DFT-PBEsol predicts that VIr4Ni3 (I4/mmm) has a bulk modulus B_0 of 306 GPa. MACE-MPA-0 (machine-learned potential) predicts that Ru3NiGe4 (Pm) has a bulk modulus B_0 of 150 GPa. PET-OMAD-S (machine-learned potential) gives BaW7O9 (P4/mmm) a bulk modulus B_0 of 247 GPa. MACE-MPA-0 (machine-learned potential) gives In3GaAs3Sb (Amm2) a bulk modulus B_0 of 49 GPa. DFT-PBEsol predicts that Ag2Se3 (Fdd2) has a bulk modulus B_0 of 41 GPa. MACE-MPA-0 (machine-learned potential) predicts that Pb2Zn2STe3 (C2/m) has a bulk modulus B_0 of 16 GPa. DFT (r2SCAN) predicts that Ni3Al (I4/mmm) has a bulk modulus B_0 of 201 GPa. As measured, Ni3Al (Pm-3m) has a bulk modulus of 165 GPa (powder, energy-dispersive XRD in diamond anvil cell). PET-OMat-S (machine-learned potential) predicts that NiPtZn10 (Imm2) has a bulk modulus B_0 of 106 GPa.